First-principles data

Within PW91, MgTe (F-43m) (at 3 GPa) is found to have a calculated band-gap energy of 2.65 eV. In the lab, MgTe (F-43m) at ambient pressure shows a band gap of 3.5 eV (quoted in the Experimental column of Table 1).

tetragonal CaAl$_2$ZrO$_6$ (I$\bar{4}$2m, #121) (P = 5 GPa) was studied in PBE+rVV10L, where its calculated band-gap energy equals 2.74 eV.

Within r2SCAN, a sheet of PbSe (+1.2% biaxial strain in its plane) is found to have a calculated band-gap energy of 1.74 eV.

tetragonal CoPdPt$_2$Ge$_2$Si$_2$ (I4mm, #107) ((001) in-plane biaxial strain of +1.5%, no out-of-plane cell relaxation) was studied in LAK, where its calculated band-gap energy equals 0.00 eV.